When N at the P position in As1 Ga4 P1 Sb2 (I-4) (1 in 4) is calculated with DD-RSH-CAM, the calculated maximum gap around the Fermi energy is 0.708 eV and the calculated energy of the lowest unoccupied state relative to the highest occupied state is 0.708 eV.

When a neutral vacant As site (site 2 of 7) in Al2 As7 Ga1 In4 (Cm) (42-atom cell) is calculated with hybrid DFT (HSE06), the calculated maximum gap around the Fermi energy is 0.961 eV and the calculated energy of the lowest unoccupied state relative to the highest occupied state is 0.000 eV.

Measurements on SiC (F-43m) find a band gap of 2.2 eV (β (cubic, diamond-type)). When 3C-SiC (F-43m) is calculated with r2SCAN+D3(BJ), the calculated maximum gap around the Fermi energy is 1.713 eV and the calculated energy of the lowest unoccupied state relative to the highest occupied state is 1.713 eV.

When S at the O position in aluminium monoxycarbide (Al2CO) (I-42d) (1 in 8) is calculated with hybrid DFT (HSE06), the calculated maximum gap around the Fermi energy is 2.281 eV and the calculated energy of the lowest unoccupied state relative to the highest occupied state is 2.281 eV.

We ran hybrid DFT (HSE06) on As3 Ga4 In2 Sb3 (P31m) and found that its calculated maximum gap around the Fermi energy is 0.290 eV and its calculated energy of the lowest unoccupied state relative to the highest occupied state is 0.290 eV.

When a neutral vacant Cl site in Cl6 Cs2 K1 Rh1 (Fm-3m) (40-atom cell) is calculated with DD-RSH-CAM, the calculated maximum gap around the Fermi energy is 4.905 eV, the calculated energy of the lowest unoccupied state relative to the highest occupied state is 4.905 eV, the total spin magnetic moment of the cell is 1 μ_B and the largest single-site spin moment (m_max) is 0.855 μ_B.

We ran B3PW91 on Mg1 O3 V1 (Cmcm) and found that its calculated maximum gap around the Fermi energy is 4.082 eV, its calculated energy of the lowest unoccupied state relative to the highest occupied state is 4.082 eV and its largest single-site spin moment (m_max) is 1.012 μ_B.

We ran mTASK on Hg at the In position (site 1 of 2) in Al1 As2 In3 P2 (Amm2) (16.7% Hg) and found that its calculated maximum gap around the Fermi energy is 1.421 eV and its calculated energy of the lowest unoccupied state relative to the highest occupied state is 0.000 eV.

In experiments on MgMoO4 (C2/m), the optical gap is 4.97 eV (the energy at which the edge's Urbach tails converge, from 100 to 500 K, by optical absorption, on a single crystal). When P substituting for Mg in wolframite-type MgMoO4 (P2/c) (1 in 4) is calculated with DFT (r2SCAN) (remark: doubtful: two programs disagree under PBEsol), the calculated maximum gap around the Fermi energy is 1.754 eV.

We ran B3LYP on a neutral vacant Ge site (site 4 of 8) in Ge8 S3 Se4 Te1 (Pm) (32-atom cell) (remark: doubtful) and found that its calculated maximum gap around the Fermi energy is 0.994 eV.

Experimentally, SiSe2 (phase not stated) has a band gap of 2.4 eV. We ran GW (G₀W₀@r2SCAN) on orthorhombic SiSe2 (Ibam) and found that its calculated maximum gap around the Fermi energy is 3.275 eV and its calculated energy of the lowest unoccupied state relative to the highest occupied state is 3.275 eV.

In experiments on undoped KTa0.5Nb0.5O3 (alloy), the band gap is 3.6 eV. When Na at the K position in K2 Nb1 O6 Ta1 (Imm2) (1 in 8) is calculated with HISS (remark: doubtful: the cells may differ in a second way, such as a distortion that only some of them made, so their differences needn't come from the stated change), the calculated maximum gap around the Fermi energy is 4.193 eV and the calculated energy of the lowest unoccupied state relative to the highest occupied state is 4.193 eV.

We ran B3LYP on a neutral P-on-As antisite (site 4 of 6) in As6 Ga7 P1 (R3m) (42-atom cell) and found that its calculated maximum gap around the Fermi energy is 1.688 eV and its calculated energy of the lowest unoccupied state relative to the highest occupied state is 1.688 eV.

As measured, undoped MgSiO3 (enstatite, Pbca) has a band gap of 8.8 eV (300 K, normal-incidence specular reflectance). We ran hybrid DFT (HSE06) on Hf at the Mg position in CaIrO3-type magnesium metasilicate (1 in 12) and found that its calculated maximum gap around the Fermi energy is 5.578 eV and its calculated energy of the lowest unoccupied state relative to the highest occupied state is 1.341 eV.

When Tl at the In position (site 1 of 4) in Ga4 In4 Se7 Te1 (P1) (1 in 8) is calculated with M06-SX, the calculated maximum gap around the Fermi energy is 0.723 eV and the calculated energy of the lowest unoccupied state relative to the highest occupied state is 0.723 eV.

We ran GW (G₀W₀@r2SCAN) on hexagonal YGaO3 (P6_3cm) and found that its calculated maximum gap around the Fermi energy is 5.042 eV and its calculated energy of the lowest unoccupied state relative to the highest occupied state is 5.042 eV.

When K2SnTeO6 (R3) is calculated with AM05, the calculated maximum gap around the Fermi energy is 2.758 eV and the calculated energy of the lowest unoccupied state relative to the highest occupied state is 2.758 eV.

We ran hybrid DFT (HSE06) on Ge1 Si5 (Pmm2) and found that its calculated maximum gap around the Fermi energy is 1.040 eV and its calculated energy of the lowest unoccupied state relative to the highest occupied state is 1.040 eV.

When BaHfV2O8 (P-3m1) is calculated with HISS, the calculated maximum gap around the Fermi energy is 5.416 eV and the calculated energy of the lowest unoccupied state relative to the highest occupied state is 5.416 eV.

We ran hybrid DFT (HSE06) on Ga2Al3P5 (I-4m2) and found that its calculated maximum gap around the Fermi energy is 2.274 eV and its calculated energy of the lowest unoccupied state relative to the highest occupied state is 2.274 eV.

When a neutral C vacancy in Cs2CO3 (P21/c) (24-atom cell) is calculated with hybrid DFT (HSE06), the calculated maximum gap around the Fermi energy is 3.632 eV and the calculated energy of the lowest unoccupied state relative to the highest occupied state is 3.632 eV.

When Al2 Ba2 Ca1 P4 (C2/m) is calculated with DFT-LDA, the calculated maximum gap around the Fermi energy is 0.296 eV and the calculated energy of the lowest unoccupied state relative to the highest occupied state is 0.296 eV.

In the lab, undoped CaSiN2 (orthorhombic, Pbca) shows an optical gap of 4.16 eV (approximate value, diffuse reflection spectrum). We ran hybrid DFT (HSE06) on As at the N position (site 2 of 2) in calcium silicon nitride (CaSiN2) (Pna2_1) (1 in 16) and found that its calculated maximum gap around the Fermi energy is 3.875 eV and its calculated energy of the lowest unoccupied state relative to the highest occupied state is 3.875 eV.

When YAlO3 (Pnma) is calculated with DFT (r2SCAN), the calculated maximum gap around the Fermi energy is 6.257 eV and the calculated energy of the lowest unoccupied state relative to the highest occupied state is 6.257 eV.

In the lab, CaF2 (Fm-3m) shows a band gap of 12.5 eV. We ran sX-LDA on alpha-calcium difluoride and found that its calculated maximum gap around the Fermi energy is 9.382 eV and its calculated energy of the lowest unoccupied state relative to the highest occupied state is 9.382 eV.

We ran DFT-LDA on Bi at the Hf position in hafnium germanate (HfGeO4) (C2/c) (1 in 4) and found that its calculated maximum gap around the Fermi energy is 3.066 eV and its calculated energy of the lowest unoccupied state relative to the highest occupied state is 0.000 eV.

We ran hybrid DFT (HSE06) on Mg1 Mo2 N4 Zn1 (P-3m1) and found that its calculated maximum gap around the Fermi energy is 1.343 eV and its calculated energy of the lowest unoccupied state relative to the highest occupied state is 1.343 eV.

When Ni at the Nb position in rhombohedral potassium niobium oxide (11.1% Ni) is calculated with DFT (PBEsol), the calculated maximum gap around the Fermi energy is 1.194 eV and the calculated energy of the lowest unoccupied state relative to the highest occupied state is 0.000 eV.

When Sn at the Al position in Al1 Be1 La3 S7 (P6_3) (1 in 4) is calculated with DFT (PBEsol), the calculated maximum gap around the Fermi energy is 1.200 eV and the calculated energy of the lowest unoccupied state relative to the highest occupied state is 0.026 eV.

When As5 Ga3 In3 P1 (Cm) is calculated with GW (G₀W₀@r2SCAN), the calculated maximum gap around the Fermi energy is 0.740 eV and the calculated energy of the lowest unoccupied state relative to the highest occupied state is 0.740 eV.

We ran HSE06+D3(BJ) on Cd at the Ga position (site 2 of 4) in ordered GaSe0.75S0.25 (P-6m2) (3.12% Cd) (remark: doubtful: the moment doesn't fit the electron count, so bands are partly filled on this k-mesh) and found that its calculated maximum gap around the Fermi energy is 1.638 eV, its calculated energy of the lowest unoccupied state relative to the highest occupied state is 0.000 eV, its total spin magnetic moment of the cell is 0.649 μ_B and its largest single-site spin moment (m_max) is 0.079 μ_B.

We ran hybrid DFT (HSE06) on Cl at the Se position (site 5 of 6) in ordered Mg0.5Cd0.5Se (Cm) (1 in 18) and found that its calculated maximum gap around the Fermi energy is 2.268 eV and its calculated energy of the lowest unoccupied state relative to the highest occupied state is 0.000 eV.